Computed values

When tetragonal Cs2TcFCl5 (No. 107) is calculated with DFT (r2SCAN), the lattice constant a is 7.269 Å, the lattice parameter c is 10.06 Å, the density ρ is 3.499 g cm⁻³, the average distance from each atom to its closest neighbor is 2.533 Å and the avg. distance from Cs to its 12 NNs is 3.622 Å.
When Ti substituting for Sn in Zr3SnN (Cmcm) (1 in 6) is calculated with hybrid DFT (HSE06), the DOS near EF (about ±0.4 eV) is 0.429 states/eV per atom.
When the (110) surface of Ti3Mo (Imma) (4.5 Å film) is calculated with optB88-vdW (remark: doubtful: it includes the strain energy of another functional's geometry), the surface energy γ is 2.1 J/m^2.
When a zinc-for-mercury substitution in tetragonal Cu2HgSnS4 (No. 121) (1 out of 4) is calculated with hybrid DFT (HSE06), the calculated widest DOS gap near the Fermi level EF is 0.857 eV and the calculated E_gap (HOMO-LUMO) is 0.857 eV. Experiment gives undoped Cu2HgSnS4 (I-42m) an optical gap of 0.9 eV (at an unstated temperature).